Calculated properties

With PBE, we obtain for half-Heusler MnNiSb (-1.2% uniaxial strain along [001]) a magnetic moment of 1.33 μB/atom. Measurements on MnNiSb (F-43m) find a net moment of 1.34 μB/atom (at 5 K, by SQUID magnetometry, on a polycrystal of several large grains).

With LDA (VWN), we obtain for AlLaO$_3$ (I4/mcm) (remark: doubtful: it includes the strain energy of another functional's geometry) an energy relative to the R-3c structure of -0.11 meV/atom.